formula & symmetry & system & theory & result & measured \\
\hline
TbMgNi & Cmcm, orthorhombic & (010) surface plane, treated as non-magnetic & r2SCAN & work function 3.5 eV & - \\
Y$_{2}$IrGa$_{3}$ & Cm, monoclinic & - & r2SCAN+rVV10 & net magnetic moment 0.0 μB/atom & - \\
Cd2SnS4 & I-42m & (101) surface & r2SCAN & surface energy 0.3 J/m2 & - \\
famatinite (Cu$_{3}$SbS$_{4}$) & - & - & r2SCAN+rVV10 & elongation of the equilibrium shape 1; flatness of the equilibrium shape 1.04; share of the equilibrium shape on its main form of face 49 %; mean surface energy of the equilibrium shape 0.488 J/m²; formation energy of a 5 nm particle -0.234 eV per atom; sphericity of the equilibrium shape 0.93 & - \\
Na$_{2}$Al$_{2}$O(BO$_{3}$)$_{2}$ & P-31c, trigonal & - & HSE06 & calculated band gap 6.1 eV & - \\
Pd$_{4}$Cu$_{3}$ & C2/m, monoclinic & (201) surface plane & r2SCAN & work function 5.0 eV & - \\
TiCoNi$_{2}$ & P4/mmm, tetragonal & - & r2SCAN & formation energy -0.3 eV/atom & - \\
antifluorite rubidium selenide & - & - & HSE06 & volume 44 Å³/atom & volume = 42.97 Å³/atom (diffraction) \\
Ta2Ru & I4/mmm & - & r2SCAN & shear modulus 82 GPa; Young's modulus 222 GPa & - \\
RbAuSn$_{3}$ & I4mm, tetragonal & - & r2SCAN & shear modulus 18 GPa; Young's modulus 48 GPa & - \\
CaIr$_{2}$Ga$_{2}$ & P4/nmm, tetragonal & - & r2SCAN & formation energy -0.7 eV/atom & - \\
Fe$_{5}$Pd$_{7}$ & C2/m, monoclinic & - & r2SCAN & mean energy of a set of vacancies 1.33 eV & - \\
LaPd$_{6}$Te$_{2}$ & I4mm, tetragonal & - & r2SCAN & shear modulus 23 GPa; Young's modulus 65 GPa & - \\
Nb$_{3}$Cr$_{3}$N & Fd-3m, cubic & (110) surface plane, treated as non-magnetic & PBEsol & surface energy 3.0 J/m2 & - \\
V$_{7}$Ga & I4/mmm, tetragonal & treated as non-magnetic & r2SCAN & formation energy -0.1 eV/atom & - \\
Hf$_{4}$ZrC$_{5}$ & I4/m, tetragonal & - & RPBE & adsorption energy of C by RPBE 2.33 eV & - \\
Ti$_{4}$BN$_{2}$ & C2/m, monoclinic & - & r2SCAN & net magnetic moment 0.0 μB/atom & - \\
FeAl$_{6}$ & Cmcm, orthorhombic & - & r2SCAN & energy of the cheapest swap of two unlike atoms 1.52 eV & - \\
Ba$_{4}$Nb$_{4}$O$_{11}$ & P4/mmm, tetragonal & (001) surface plane & r2SCAN & work function 1.7 eV & - \\
Zn8Ti7OsN16 & P1 & - & r2SCANh & formation energy -0.9 eV/atom & - \\
Na2Cd3Cl8 & R-3m & - & r2SCAN+rVV10 & shear modulus 9 GPa; Young's modulus 24 GPa & - \\
Nb$_{5}$S$_{8}$ & P312, trigonal & - & r2SCAN & volume 19 Å³/atom & - \\
Ta₂ReS₆ & Cm, No. 8 & - & optB86b-vdW & exfoliation energy 27.6 meV/Å² & - \\
CaMgTi$_{2}$O$_{6}$ & R3, rhombohedral & - & r2SCAN+U & formation energy -3.3 eV/atom & - \\